Simulation summary

r2SCAN meta-GGA predicts that trigonal CsRbNa₂(O₂)₂ (space group P3̄m1) has a crystallographic density Dx of 3.87 g cm⁻³, a ΔE vs. competing phases of 31 meV/atom and an atomisation energy per atom of 3.00 eV per atom.
a fit to the RPA's screening (on r²SCAN's bands) predicts that monoclinic Cd₂SbP₂Br (space group C2/c) has a reciprocal screening length of 1.20 Å⁻¹.
DFT (PBEsol) predicts that hexagonal ReAg₃P₂ (space group P6̄m2) (wavelength: 633, thickness: 10) has a C* value in CIELAB colour space of 9, an integrated solar absorptance A_sol of an optically flat surface of 49 %, a light transmittance τv for a 10-nm-thick layer of 27 % and an energy width of the hyperbolic regime of 0.00 eV.
r2SCAN meta-GGA gives hexagonal ScAlO₃ (space group P6₃/mmc) a net magnetization of 0.00 μB/atom.
r2SCAN meta-GGA predicts that tetragonal Li₂MgHfS₄ (space group I4̄) has a crystallographic density Dx of 3.18 g cm⁻³, a ΔE vs. competing phases of 117 meV/atom and an atomisation energy per atom of 4.49 eV per atom.
r²SCAN+rVV10 predicts that rhombohedral SrPtBr₆ (space group R3̄m) has a m*_DOS,e of 1.91 m0, a minimum directional electron effective mass of 0.28 m0, a largest principal value of the conduction-band effective mass tensor of 0.33 m0, an energy separation to the next conduction band at the CBM of 0.00 eV, a DOS effective mass md* for holes of 1.88 m0 and a lowest hole effective mass in any crystal direction of 1.72 m0.
PBEsol, Reuss's bound at 300 K predicts that AlB2-type HfB₂ has a Reuss lower bound on the bulk modulus at T = 300 K from GGA-PBEsol of 253 GPa. In experiments on it, the bulk modulus is 282 GPa (powder, radial X-ray diffraction under pressure).
an independent-particle absorption spectrum (r²SCAN+rVV10, shifted to HSE06's gap) gives orthorhombic K₂SiP₂ (space group Ibam) a birefringence (λ = 589 nm) of 0.408, an optical constant n at 589 nm of 2.52 and a computed blueshift of the optical absorption onset from the electronic band gap of 0.60 eV.
r²SCAN+rVV10 predicts that orthorhombic HfSnTe₄ (space group Cmc2₁) has a crystallographic density Dx of 7.05 g cm⁻³, a ΔE vs. competing phases of 22 meV/atom and an atomisation energy per atom of 3.93 eV per atom.
HSE06 with spin-orbit coupling gives trigonal Cd₂PbAs₂ (space group P3̄m1) an Eg (HSE06+SOC) of 0.07 eV, a signed inversion gap at the HSE06 level (positive if normal, negative if inverted) of 0.07 eV and a topological bandgap Eg,topo (HSE06) of 0.00 eV.
r2SCAN meta-GGA gives trigonal CaIn₄P₄ (space group P3̄m1) a shear modulus G of 36 GPa and an elastic modulus of 90 GPa.
r2SCAN meta-GGA gives hexagonal KBaAu₄ (space group P6/mmm) a crystallographic density Dx of 9.49 g cm⁻³, a ΔE vs. competing phases of 18 meV/atom, an atomisation energy per atom of 3.32 eV per atom and a D(EF) of 0.23 per eV per atom.
r2SCAN meta-GGA gives tetragonal LiZnNbO₄ (space group P4₁22) an average volume per atom of 11.0 Å³ per atom. In the lab, it shows a volume of 11.07 Å³/atom (293 K, diffraction).
r2SCAN meta-GGA gives La2Ni2Zn (space group Immm) an average volume per atom of 20.3 Å³ per atom.
r2SCAN meta-GGA predicts that cubic Ba₄Mg₃Ge₂₀ (space group Pm3̄n) has a ΔEf of -0.32 eV per atom.
r²SCAN+rVV10, from the elastic constants predicts that Bi2AuGeSe5 (space group P2/m) has a longitudinal elastic wave velocity of the polycrystalline aggregate of 2.91 km/s, a S-wave velocity VS of the polycrystalline aggregate of 1.65 km/s and a ΘD (elastic) of 175 K.
Boltzmann equation in r²SCAN predicts that monoclinic NaSr₂IO₆ (space group P2₁/c) (temperature: 300) has an average lattice thermal conductivity at 300 K (r2SCAN) of 1.89 W/(m·K).
DD-r²SCANH with spin-orbit coupling gives monoclinic BaCuBr₃ (space group Cc) a computed band gap of 5.27 eV.
r2SCAN meta-GGA predicts that Ni2HgIn9 (space group P6/mmm) has a ΔEf of -0.10 eV per atom.
the Bethe-Salpeter equation (on r²SCAN's bands) gives CsAuSe (space group Cmcm) a S1 exciton binding energy (BSE) of 0.385 eV.
r²SCAN+rVV10 predicts that cubic Sr₂MgWO₆ has a net magnetization of 0.00 μB/atom.
r2SCAN meta-GGA predicts that orthorhombic Li₂PdH₃ (space group Immm) has a crystallographic density Dx of 3.75 g cm⁻³, a ΔE vs. competing phases of 16 meV/atom, an atomisation energy per atom of 2.78 eV per atom and a D(EF) of 0.12 per eV per atom.
HSE06 hybrid DFT predicts that rhombohedral Ba₅SrC₁₂O₁₂N₁₂ (space group R3) has a computed smallest direct gap of 6.04 eV.
r2SCAN meta-GGA gives TiGeO4 (space group Pnc2) an average volume per atom of 9.7 Å³ per atom.
HSE06 hybrid DFT predicts that orthorhombic ScSeBr (space group Pmmn) has a computed band gap of 2.41 eV.
HSE06 hybrid DFT predicts that RbTlI3Br (space group I4mm) has a computed smallest direct gap of 2.73 eV.
r²SCAN with independent particles and HSE06's gap, where absorption reaches 1 per μm predicts that monoclinic SrSeBr (space group P2₁/c) (gap: HSE06, wavelength: 589, thickness: 500) (remark: by direct transitions alone, 0.44 eV above the indirect gap) has an E(α = 1 μm⁻¹) of 2.73 eV.
r2SCAN meta-GGA predicts that hexagonal LiBH₄ (remark: without LO-TO splitting) has a top zone-centre optical mode of 2560 cm^-1.
PBEsol, Reuss's bound at 300 K predicts that orthorhombic LaRe₂Si₂ (space group Imma) has a Reuss lower bound on the bulk modulus at T = 300 K from GGA-PBEsol of 146 GPa.
r2SCAN meta-GGA gives rhombohedral SrMg₆Si₄ (space group R3̄c) an energy width of the hyperbolic regime of 0.00 eV, a C* value in CIELAB colour space of 1, a CIELAB L* of 80, a CIELAB a* of 0.00, a b* (yellowness/blueness) of -1 and a minimum principal-axis plasma energy ħω_p,min of 2.25 eV.
r2SCAN meta-GGA gives cubic YbGa₃ (space group Pm3̄m) a r2SCAN resistivity of a square wire of width 8 nm at 300 K of 30.5 μΩ-cm.
DFT (PBEsol) predicts that hexagonal Y₇Pt₃ (space group P6₃mc) (remark: the magnetic order is undecided) has a net magnetization of 0.14 μB/atom.